DFT results

YbCmTe3 [Cmcm] by r²SCAN+rVV10 => volume 32 Å³ per atom
Rb3Ce2PaS6 [C2/m] by r²SCAN+rVV10 => volume 29 Å³ per atom
Ca3RuGa3 [C2/m] by r2SCAN => volume 24 Å³ per atom
Sc5Ge4 [C2/m] by r2SCAN => volume 20 Å³ per atom
CaAsF5 [P2_1/c] by r2SCAN => volume 14 Å³ per atom
CsYCdBr6 [P312] by r²SCAN+rVV10 => volume 40 Å³ per atom
C20H22Br2I2N8O4S2 [P-1] by r²SCAN+rVV10 => volume 11 Å³ per atom
Fe3Ni6Al [P2_1/m] by r2SCAN => volume 11 Å³ per atom
Y2Pd2Sn [Cmmm] by r2SCAN => volume 22 Å³ per atom
Ca5Ni2Sb [I4/mcm] by r2SCAN => volume 27 Å³ per atom
V2Mo4Al3C3 [C2/c] by r2SCAN => volume 13 Å³ per atom
YbFe2O4 [C2/m] by r²SCAN+U => volume 12 Å³ per atom [experiment: YbFe2O4 (R-3m): volume 12.33 Å³/atom (diffraction)]